Simulation summary

With PBE+D3(BJ), we obtain for substitutional arsenic on the selenium site in In2SeS (P-6m2, hexagonal) (1 in every 8 substituted) a lattice parameter a of 3.975 Å, a unit cell dimension c of 16.20 Å, a mean dopant–neighbour distance over the 3 closest atoms of 2.580 Å and a per-atom volume change ΔV/V_0 of -0.250 %.

With LDA, we obtain for substitutional lead on the tin site in Li2AgSn (Fm-3m, cubic) (1 in every 8 substituted) a lattice parameter a of 6.329 Å, a mean dopant–neighbour distance over the 8 closest atoms of 2.764 Å and a per-atom volume change ΔV/V_0 of 0.775 %.

Calculations on Ge3C (P3m1, trigonal) with LDA yield a lattice parameter a of 3.577 Å, a unit cell dimension c of 12.00 Å, a crystal density of 5.744 g cm⁻³, an average nearest-neighbor distance ⟨d_NN⟩ of 2.126 Å and a separation of the closest pair of atoms of 1.974 Å.

With PBE, we obtain for TiRuO4 (Cmmm) a lattice parameter a of 6.547 Å, a unit cell dimension b of 6.662 Å, a unit cell dimension c of 2.968 Å, a crystal density of 5.463 g cm⁻³, an average nearest-neighbor distance ⟨d_NN⟩ of 1.971 Å and a separation of the closest pair of atoms of 1.955 Å.

Calculations on substitutional sulfur on the nitrogen site (next to 3 Mo and 3 Nb) in NbMo3C2N2 (P3m1, trigonal) (1-in-8 doping, with +1.2% equibiaxial strain parallel to (0001)) with PBE yield a lattice parameter a of 2.945 Å, a unit cell dimension c of 11.55 Å, a mean dopant–neighbour distance over the 6 closest atoms of 2.354 Å and a per-atom volume change ΔV/V_0 of 1.301 %.

With PBEsol, we obtain for substitutional sulfur on the nitrogen site in MoN (P6_3/mmc, hexagonal) (1 in every 16 substituted) a lattice parameter a of 2.858 Å, a unit cell dimension c of 11.40 Å, a mean dopant–neighbour distance over the 6 closest atoms of 2.292 Å and a per-atom volume change ΔV/V_0 of 2.790 %.

Measurements on BeF2 (P6222) find a = 4.9, c = 5.38 Å (diffraction). Measurements on BeF2 (amorphous) find a density of 1.986 g/cm³ (298 K). Calculations on β-quartz BeF2 with r2SCAN yield a lattice parameter a of 4.864 Å, a unit cell dimension c of 5.335 Å, a crystal density of 2.143 g cm⁻³, an average nearest-neighbor distance ⟨d_NN⟩ of 1.545 Å and a separation of the closest pair of atoms of 1.545 Å.

Calculations on InGaO3 (R3c, rhombohedral) with PBEsol yield a lattice parameter a of 5.261 Å and a unit cell dimension c of 13.80 Å.

With PBEsol, we obtain for Tl3Br2I (P-6m2, hexagonal) a lattice parameter a of 4.541 Å and a unit cell dimension c of 12.37 Å.

Calculations on SiSb2O7 (P63/m) with r2SCAN yield a lattice parameter a of 5.049 Å, a unit cell dimension c of 13.16 Å, a crystal density of 4.385 g cm⁻³, an average nearest-neighbor distance ⟨d_NN⟩ of 1.811 Å and an average nearest-neighbor distance around Sb (CN = 4) of 1.879 Å.

In the lab, ZrO2 (P42/nmc) shows a = 5.11 Å (tetragonal, face-centred fluorite-type cell) and a density of 6.1 g/cm³ (tetragonal, high-temperature form). Calculations on ZrO2 (P42/nmc) with PBEsol yield a lattice parameter a of 3.582 Å, a unit cell dimension c of 5.172 Å, a crystal density of 6.167 g cm⁻³, an average nearest-neighbor distance ⟨d_NN⟩ of 2.073 Å and a separation of the closest pair of atoms of 2.073 Å.

Calculations on ZnCdAl4O8 (F-43m, cubic) with PBEsol yield a lattice parameter a of 8.256 Å.

Calculations on SiGe (P3m1, trigonal) with LDA yield a lattice parameter a of 3.880 Å and a unit cell dimension c of 19.24 Å.

With PBE, we obtain for substitutional gallium on the indium site in wurtzite InN (P6_3mc, hexagonal) (1 in every 18 substituted) a lattice parameter a of 3.562 Å, a unit cell dimension c of 5.762 Å, a mean dopant–neighbour distance over the 4 closest atoms of 2.013 Å and a per-atom volume change ΔV/V_0 of -1.647 %.

Calculations on substitutional phosphorus on the sulfur site in ZnS (R3m, rhombohedral) (1-in-16 doping, with -1% equibiaxial strain parallel to (111)) with PBEsol yield a lattice parameter a of 3.748 Å, a unit cell dimension c of 9.348 Å, a mean dopant–neighbour distance over the 4 closest atoms of 2.278 Å and a per-atom volume change ΔV/V_0 of 0.117 %.

With r2SCAN, we obtain for Ga6PAs5 (P3m1) a lattice parameter a of 3.968 Å and a unit cell dimension c of 19.65 Å.